{"compound": "YGaO₃", "space_group": "Pm-3m", "method": "PBEsol", "remark": "without LO-TO splitting", "highest Γ-point phonon frequency [cm^-1]": 745}
{"compound": "Hf₂TiO", "space_group": "Cc", "method": "PBEsol", "remark": "without LO-TO splitting", "highest Γ-point phonon frequency [cm^-1]": 485}
{"compound": "Li₄UO₅", "space_group": "I4/m", "system": "+1.5% biaxial strain parallel to (001)", "method": "r2SCAN", "remark": "without LO-TO splitting", "highest Γ-point phonon frequency [cm^-1]": 707}
{"compound": "Ti₃Co₅Al₂", "space_group": "P4/mmm", "method": "PBEsol", "remark": "without LO-TO splitting", "highest Γ-point phonon frequency [cm^-1]": 383}
{"compound": "La₆As₂P₃Te", "space_group": "C2/m", "method": "PBEsol", "remark": "without LO-TO splitting", "highest Γ-point phonon frequency [cm^-1]": 258}
{"compound": "GeSi₅", "space_group": "P-3m1", "system": "[0001] axis strained uniaxially by -2%", "method": "GFN1-xTB (tight binding)", "remark": "without LO-TO splitting", "highest Γ-point phonon frequency [cm^-1]": 450}
{"compound": "La3CoO", "space_group": "Pm-3m", "method": "MACE-MPA-0 (machine-learned potential)", "remark": "without LO-TO splitting", "highest Γ-point phonon frequency [cm^-1]": 218}
{"compound": "C₃S₈", "space_group": "P-1", "system": "at p = 1 GPa", "method": "r²SCAN+D3(BJ)", "remark": "without LO-TO splitting", "highest Γ-point phonon frequency [cm^-1]": 1446}
{"compound": "Mn₆C", "space_group": "P-31m", "method": "MACE-MPA-0 (machine-learned potential)", "remark": "without LO-TO splitting", "highest Γ-point phonon frequency [cm^-1]": 605}
{"compound": "Cd₄S₂SeTe", "space_group": "P3m1", "system": "[0001] axis strained uniaxially by -2%", "method": "MACE-MPA-0 (machine-learned potential)", "remark": "without LO-TO splitting", "highest Γ-point phonon frequency [cm^-1]": 265}
{"compound": "CsNbCl₆", "space_group": "R-3m", "method": "PET-MAD-S 1.6 (machine-learned potential)", "remark": "without LO-TO splitting", "highest Γ-point phonon frequency [cm^-1]": 363}
{"compound": "Ba2Ag3Se2Te2", "space_group": "I4/mmm", "method": "PET-MAD-S 1.6 (machine-learned potential)", "remark": "without LO-TO splitting", "highest Γ-point phonon frequency [cm^-1]": 203}
{"compound": "Co₂Ni₂Cu₃", "space_group": "Imm2", "method": "EAM (force field)", "remark": "without LO-TO splitting", "highest Γ-point phonon frequency [cm^-1]": 297}
{"compound": "LiYbMn₂P₂", "space_group": "P-3m1", "method": "PET-OMat-S (machine-learned potential)", "remark": "not the ground state; without LO-TO splitting", "highest Γ-point phonon frequency [cm^-1]": 535}
{"compound": "Hf₂TaPdSi₄", "space_group": "Pmm2", "method": "MACE-MPA-0 (machine-learned potential)", "remark": "without LO-TO splitting", "highest Γ-point phonon frequency [cm^-1]": 377}
{"compound": "MnFe₂", "space_group": "Cmcm", "method": "r2SCAN", "remark": "without LO-TO splitting", "highest Γ-point phonon frequency [cm^-1]": 321}
{"compound": "Cu₂AlIn₅P₄S₄", "space_group": "I-42m", "method": "MACE-MPA-0 (machine-learned potential)", "remark": "without LO-TO splitting", "highest Γ-point phonon frequency [cm^-1]": 394}
{"compound": "rock-salt RbF", "system": "+2% axial strain along [001] at fixed cross-section", "method": "PBEsol", "remark": "without LO-TO splitting", "highest Γ-point phonon frequency [cm^-1]": 151, "experiment": "unstrained RbF (Fm-3m): highest zone-centre phonon 156 cm⁻¹ (far-infrared reflection)"}
{"compound": "Co₇Sn", "space_group": "Fm-3m", "method": "PET-OMat-S (machine-learned potential)", "remark": "without LO-TO splitting", "highest Γ-point phonon frequency [cm^-1]": 297}
{"compound": "NiAgCu₅", "space_group": "R3m", "method": "SevenNet-l3i5 (machine-learned potential)", "remark": "without LO-TO splitting", "highest Γ-point phonon frequency [cm^-1]": 265}
{"compound": "Ca₃Nb₂O₈", "space_group": "R-3m", "method": "MACE-MPA-0 (machine-learned potential)", "remark": "without LO-TO splitting", "highest Γ-point phonon frequency [cm^-1]": 879}
{"compound": "ReTe2", "space_group": "P-6m2", "method": "r²SCAN+rVV10", "remark": "without LO-TO splitting", "highest Γ-point phonon frequency [cm^-1]": 226}
{"compound": "InB₅N₃P₃", "space_group": "Cm", "method": "PET-OMAD-S (machine-learned potential)", "remark": "without LO-TO splitting", "highest Γ-point phonon frequency [cm^-1]": 1380}
{"compound": "UAgGa", "space_group": "P6₃/mmc", "method": "SevenNet-0 (machine-learned potential)", "remark": "without LO-TO splitting", "highest Γ-point phonon frequency [cm^-1]": 150}